Crystal; Space group; System; Theory; Remark; Maximum zone-center phonon frequency (no LO-TO splitting) [cm⁻¹]; experiment
ZrTaV2N4; No. 166; -; PET-OMAD-S (machine-learned potential); without LO-TO splitting; 588; -
InGaSe2; No. 186; -; PBE+D3(BJ); without LO-TO splitting; 266; -
purple plague (gold dialuminide); No. 225; -0.5% uniaxial strain along [111]; optB88-vdW; without LO-TO splitting; 248; -
2H-copper aluminum dioxide; No. 194; -4.5% uniaxial strain along [0001], other dimensions held; PBEsol; without LO-TO splitting; 907; unstrained CuAlO2 (delafossite 3R, R-3m): highest zone-centre phonon 773 cm⁻¹ (powder, 300 K, Raman spectroscopy)
CoNiSi4; No. 123; -; PBEsol; without LO-TO splitting; 433; -
Nb3Mo2CN4; Amm2; -; SevenNet-0 (machine-learned potential); without LO-TO splitting; 534; -
CuGaPCl; No. 160; +3% uniaxial strain along [0001]; PET-MAD-S 1.6 (machine-learned potential); without LO-TO splitting; 397; -
beta-TiPt; -; -; PBEsol; without LO-TO splitting; 150; -
ZrCrN2; No. 164; -; PBEsol; "not the ground state; without LO-TO splitting"; 569; -
wurtzite indium mononitride; -; +1.5% uniaxial strain along [1-100], other dimensions held; GFN1-xTB (tight binding); without LO-TO splitting; 425; InN (F-43m): highest zone-centre phonon 457 cm⁻¹ (film, Raman scattering)
Cd6S3Se2Te; No. 156; -; MACE-MPA-0 (machine-learned potential); without LO-TO splitting; 262; -
monoclinic digallium trisulfide; -; -; r2SCAN; without LO-TO splitting; 405; highest zone-centre phonon 407 cm⁻¹ (powder, Raman scattering)
GaAlNP; No. 156; +3% uniaxial strain along [0001]; LDA; without LO-TO splitting; 527; -
Ba2CoMoO6; No. 123; -; MACE-MPA-0 (machine-learned potential); without LO-TO splitting; 639; -
CaH2; Fm-3m; -; PBE; without LO-TO splitting; 930; -
GaAl2PAs2; P3m1; -; PBEsol; without LO-TO splitting; 410; -
LiNbS3; No. 161; -; MACE-MPA-0+D3(BJ) (machine-learned potential); without LO-TO splitting; 423; -
MoB2; P63/mmc; -; PET-OMAD-S (machine-learned potential); without LO-TO splitting; 751; -
RuIr3O8; No. 148; -; MACE-MPA-0 (machine-learned potential); without LO-TO splitting; 558; -
magnesium metaniobate; No. 65; -; MACE-MPA-0 (machine-learned potential); without LO-TO splitting; 830; MgNb2O6 (Pbcn): highest zone-centre phonon 906.8 cm⁻¹ (powder, doped, Raman)
ThTi2O6; C2/c; +0.5% uniaxial strain along [010]; r2SCAN; without LO-TO splitting; 733; unstrained ThTi2O6 (brannerite (monoclinic), C2/m): highest zone-centre phonon 765 cm⁻¹ (ceramic, Raman spectroscopy)
Zn3SeTe2; No. 119; -; Stillinger-Weber (force field); without LO-TO splitting; 308; -
hexagonal yttrium sesquioxide; No. 164; -; PBEsol; without LO-TO splitting; 505; Y2O3 (Ia-3): highest zone-centre phonon 592 cm⁻¹ (powder, Raman)
antiperovskite La3InN; -; -1% biaxial strain in the (001) plane; PBEsol; without LO-TO splitting; 331; -